DFT results

Task: estimate the LDA result for GeSi10C in P3m1.
Answer: elastic stiffness constant C44 60.89 GPa, νH 0.240, calculated Vickers hardness (empirical relation) 9.554 GPa, polycrystalline longitudinal sound velocity 8.145 km s⁻¹, transverse elastic wave velocity in the polycrystal 4.761 km s⁻¹ and Debye temperature from elastic constants 598.5 K

Q: What does r2SCAN give for Zr2WNi in P4/mmm, no. 123?
A: The frequency of the lowest Γ-point optical mode (negative values denote imaginary frequencies) is 108.6 cm⁻¹.

Q: What does r2SCAN give for V5Mo in P-3m1, no. 164 (+2.4% (0001) biaxial strain) (remark: without LO-TO splitting)?
A: The ω_max(Γ) is 288 cm⁻¹.

Task: estimate the HSE06 result for wurtz-stannite MnCu2SiS4.
Answer: ρ 3.718 g/cm^3, average nearest-neighbor distance 2.219 Å, cell parameter a 7.553 Å, lattice parameter b 6.455 Å, lattice constant c 6.199 Å and average nearest-neighbor distance around Mn (CN = 4) 2.452 Å
Experiment gives it a density of 3.8 g/cm³ (orthorhombic) and a = 7.536, b = 6.442, c = 6.187 Å (295 K, powder XRD, on the paper's own axes).

Q: What does PBEsol give for HfNb3O6 in R-3, no. 148?
A: The Debye temperature from elastic constants is 438.8 K.

Task: estimate the r2SCAN result for Rb2CsTcO4 in I-4.
Answer: theoretical Eg 1.2 eV

Task: estimate the HSE06+BSE result for BSiAsN4 in R3, no. 146 (fixed BSiPN4 cell).
Answer: binding energy Eb of the lowest-energy direct exciton 0.916 eV, lowest bright exciton energy 5.328 eV and RI at 589 nm (incl. excitons) 2.030

Q: What does HSE06 give for AlGa3As2Sb2 in C2, no. 5?
A: The ρ is 5.059 g/cm^3, the average nearest-neighbor distance is 2.518 Å, the cell parameter a is 13.19 Å, the lattice parameter b is 5.920 Å, the lattice constant c is 5.918 Å and the conventional unit cell angle β is 116.6 deg.

Task: estimate the PBEsol result for Ca3MgTe4 in P-43m, no. 215.
Answer: transverse elastic wave velocity in the polycrystal 1.080 km s⁻¹ and Debye temperature from elastic constants 106.5 K

Q: What does PBEsol give for LaAlGe in P6/mmm?
A: The electronic density of states near the Fermi level (within about 0.2 eV) is 0.340 states/eV per atom, the orientationally averaged unscreened plasma frequency is 3.138 eV, the ab-plane unscreened plasma frequency is 3.237 eV, the ħω_p,c is 2.929 eV, the orientationally averaged ρλ figure of merit is 26.77 10⁻¹⁶ Ω m² and the in-plane ρ0 × λ (⊥ c) is 26.38 10⁻¹⁶ Ω m².

Q: What does r2SCAN give for ZnRh2 in Fd-3m, no. 227 (fixed MgRh2 cell)?
A: The DOS spin polarization near EF is -41.07 % and the maximum atom-resolved spin moment is 0.294 μB.

Q: What does r²SCAN+D3(BJ)-ATM give for Rb2TlSbO4 in Imm2, no. 44?
A: The enthalpy of formation is -1.5 eV per atom.

Q: What does MACE-MPA-0 (machine-learned potential) give for Rb2CaCl2I2 in I4/mmm, no. 139?
A: The frequency of the lowest Γ-point optical mode (negative values denote imaginary frequencies) is 32.07 cm⁻¹.

Q: What does optPBE-vdW give for Sc2In2S in R-3m?
A: The enthalpy of formation is -1.0 eV per atom.

Task: estimate the r2SCAN result for Fe3S4 in Fd-3m (at 5 GPa) (remark: doubtful: the run may have ended in a false, metastable or unconverged electronic or spin state).
Answer: frequency of the lowest Γ-point optical mode (negative values denote imaginary frequencies) -352.3 cm⁻¹

Q: What does LDA give for Au2AgCu in Cmmm, no. 65?
A: The enthalpy of formation is 0.0 eV per atom.

Task: estimate the PET-MAD-S 1.6 (machine-learned potential) result for IrRhPt10 in C2/m, no. 12 (+4.5% (001) biaxial strain).
Answer: atomic volume 15 Å³/atom

Q: What does PBEsol give for BeZnSi2Sb2P2 in C2?
A: The enthalpy of formation is -0.1 eV per atom.

Task: estimate the PBEsol result for γ′-TaCo3 (+1.6% (111) biaxial strain) (remark: without LO-TO splitting).
Answer: ω_max(Γ) 264 cm⁻¹

Q: What does LDA give for InAl5As3Sb3 in P3m1, no. 156 (-1.5% biaxial (11-20) strain at constant perpendicular cell length)?
A: The theoretical Eg is 0.3 eV.

Task: estimate the PET-OMAD-S (machine-learned potential) result for fcc iridium.
Answer: atomic volume 14 Å³/atom
Experimentally, it has a volume of 14.15 Å³/atom (diffraction).

Task: estimate the MS2 result for HfGeSi2O8 in Immm.
Answer: enthalpy of formation -2.6 eV per atom

Q: What does r2SCAN give for TiNbN2 in Pmm2, no. 25?
A: The enthalpy of formation is -1.4 eV per atom.

Task: estimate the HSE06 result for MgSc2C in R-3m.
Answer: atomic volume 19 Å³/atom

Q: What does PET-OMat-S (machine-learned potential) give for Zn6SeTe5 in P3m1, no. 156?
A: The elastic stiffness constant C44 is 18.08 GPa, the νH is 0.292, the polycrystalline longitudinal sound velocity is 3.679 km s⁻¹, the transverse elastic wave velocity in the polycrystal is 1.994 km s⁻¹ and the Debye temperature from elastic constants is 216.7 K.

Q: What does LDA give for Pb5Se4Te in R-3m, no. 166 (remark: doubtful: it includes the strain energy of another functional's geometry)?
A: The enthalpy of formation is -0.6 eV per atom.

Q: What does PBEsol give for yttrium orthoferrite (YFeO3) in R-3c, no. 167?
A: The magnetization M is 0.5 μ_B/atom.

Q: What does PBEsol give for Si3C2Ge in I-4m2, no. 119?
A: The electronic density of states near the Fermi level (within about 0.2 eV) is 0.197 states/eV per atom, the orientationally averaged unscreened plasma frequency is 4.771 eV, the ab-plane unscreened plasma frequency is 5.631 eV, the ħω_p,c is 2.207 eV, the orientationally averaged ρλ figure of merit is 18.03 10⁻¹⁶ Ω m² and the in-plane ρ0 × λ (⊥ c) is 13.06 10⁻¹⁶ Ω m².

Task: estimate the PET-OMat-S (machine-learned potential) result for Mg3Zn4S7 in R3m, no. 160.
Answer: frequency of the lowest Γ-point optical mode (negative values denote imaginary frequencies) 35.67 cm⁻¹, mean phonon thermal conductivity κph at a temperature of 300 K 13.58 W/m·K, κL (⊥ c, 300 K) 15.05 W/m·K, c-axis lattice thermal conductivity at 300 K 10.64 W/m·K and mean κ_lat of the monoisotopic crystal at T = 300 K 14.07 W/m·K

Q: What does HSE06 give for MgPb3Sn2Te6 in C2/m (at 4 GPa)?
A: The theoretical smallest valence-to-conduction band gap at the same k-point is 0.741 eV.

Q: What does HSE06 give for In4N3As in P3m1 (-1.2% uniaxial strain along [0001])?
A: The theoretical Eg is 0.0 eV.

Q: What does r2SCAN give for RbBe4As3 in P4/mmm, no. 123?
A: The enthalpy of formation is -0.4 eV per atom.